## FeSi-type CoSi
MACE-MPA-0 (machine-learned potential) results
volume: 10.7 Å³/atom

## InMg$_2$NaSSe$_3$ [No. 8]
r2SCAN results
volume: 27.3 Å³/atom

## HfK$_2$PbTe$_4$ [No. 10], at p = 1 GPa
HSE06 results
volume: 34.2 Å³/atom

## ordered MoSSe$_{0.5}$Te$_{0.5}$ [No. 156]
r²SCAN+rVV10 results
volume: 20.3 Å³/atom

## BaO$_6$RhSb [No. 149]
r2SCAN results
volume: 15.4 Å³/atom

## rock-salt TeZn
r2SCAN results
volume: 23.5 Å³/atom
experimental value: TeZn (F-43m): volume 28.08 Å³/atom (diffraction)

## CGe [No. 187], -1% (0001) biaxial strain
TM results
volume: 11.8 Å³/atom

## Ag2CdI4 [I-42m], -2.4% biaxial strain in the (100) plane
HSE06 results
volume: 39.2 Å³/atom

## BiGeSb$_3$SiZn$_2$ [No. 1]
LDA results
volume: 27.7 Å³/atom

## rock-salt LaSe [Fm-3m]
r2SCAN results
volume: 28.4 Å³/atom
experimental value: volume 27.60 Å³/atom (diffraction)

## Se$_2$Sn [No. 43]
MACE-MPA-0 (machine-learned potential) results
volume: 32.3 Å³/atom
experimental value: Se2Sn (P-3m1): volume 25.73 Å³/atom (diffraction)

## AuInSe$_2$ [No. 166]
PET-OMAD-S (machine-learned potential) results
volume: 27.2 Å³/atom